Computed values

monoclinic wolframite ScNbO4, (001) facet, 10.1 Å film; r²SCAN+rVV10; ionisation energy 7.03 eV
ordered In0.25Ga0.25Al0.5N in I-4, (100) facet, 4.5 Å film; PBE0@PBE; ionisation energy 5.48 eV
cubic BAs in F-43m, (110) facet, 10.1 Å film; PBEsol+D3; ionisation energy 5.05 eV
ordered Ga0.4Al0.6Sb in C2, (100) facet, 14.6 Å film; PW91; ionisation energy 4.43 eV
NaBiF4 in R-3m, (11-20) surface, 4.0 Å film; rSCAN; ionisation energy 7.07 eV
BiSb3S4Te2, 2D form; HSEsol (remark: doubtful); ionisation energy 6.42 eV
GeSi2 in Imm2, (010) facet, 11.8 Å film, hydrogen-capped; PBE; ionisation energy 4.59 eV
Si2CO2 in I-4m2, sheet, 3 layers; PBE+D3(BJ); ionisation energy 7.12 eV
GeBiSbTe4 in R3m, 2D form, 1 layer; TPSS (remark: doubtful); ionisation energy 5.01 eV
SiS2, Ga-on-Si substitution (Ga_Si) in a sheet, 1 in 8; HSEsol; ionisation energy 7.13 eV
ZB GaAs, (110) facet, 10.1 Å film; LAK; ionisation energy 5.23 eV; vs expt.: ionisation energy 5.47 eV ((110) face)
ordered Al0.5Ga0.5As in Cm, (010) facet, 17.9 Å film; r²SCAN; ionisation energy 5.37 eV
PtSnS (platinum tin sulfide) in P2_13, (001) facet, 6.1 Å film; PBEsol; ionisation energy 5.45 eV
ferruccite (NaBF4), (001) facet, 10.4 Å film; r²SCAN; ionisation energy 9.77 eV
VGe2Sb in R3m, (11-20) surface, 3.6 Å film; PBE; ionisation energy 4.70 eV
rock-salt AgCl in Fm-3m, (001) facet, 16.3 Å film; PBEsol; ionisation energy 5.36 eV; vs expt.: AgCl (Fm-3m): ionisation energy 7.55 eV (UPS)
gray tin (Sn), (111) facet, 11.3 Å film, hydrogen-capped; PBE; ionisation energy 4.51 eV
NaLaO2 (sodium lanthanum oxide) in I4_1/amd, (001) facet, 8.5 Å film; HSE06@PBE; ionisation energy 4.36 eV
YScInN3 (yttrium scandium indium nitride) in Imm2, (010) facet, 4.7 Å film; HSE03; ionisation energy 4.23 eV
YNbO4 (yttrium niobium oxide) in P2/c, (001) facet, 10.5 Å film; r²SCAN; ionisation energy 7.49 eV
RbInTe2 in I4/mcm, (101) surface, 11.3 Å film; HSE06@PBE; ionisation energy 5.16 eV
KLaTi2O6 (potassium lanthanum titanium oxide) in I-42m, (100) facet, 8.2 Å film; r²SCAN; ionisation energy 6.35 eV
ordered W0.5Mo0.5O3 in Pm, 2D form, 1 layer; HSE06@PBE (remark: doubtful); ionisation energy 9.93 eV
ordered Ca0.5Sr0.5O2 in I422, (100) facet, 12.1 Å film; r²SCAN+D3(BJ); ionisation energy 3.97 eV
rosiaite-type CaSb2O6, (11-20) facet, 10.6 Å film; PBE+D3(BJ); ionisation energy 6.93 eV
ordered ZnS0.8Te0.2 in I-4m2, (100) facet, 3.9 Å film; PBEsol; ionisation energy 4.98 eV
rhombohedral SbI3 in R-3, sheet, 1 layer; r²SCAN; ionisation energy 6.32 eV
orthorhombic MgSiN2 in Pna21, (010) surface, 16.2 Å film; PBEsol (remark: doubtful: the k-points may have missed a band edge, or a crossing of bands); ionisation energy 5.54 eV
low cristobalite (SiO2), (001) facet, 5.3 Å film; PBE+D3; ionisation energy 7.77 eV; vs expt.: SiO2 (amorphous): ionisation energy 9.4 eV
ZrMo2O8 in P-3m1, sheet, 1 layer; PBE0@PBE; ionisation energy 10.37 eV
LiGaSe2 in R3m, (11-20) surface, 4.1 Å film; PBE; ionisation energy 6.27 eV
ZnGa2S4 in R-3m, sheet, 2 layers; HSEsol; ionisation energy 5.91 eV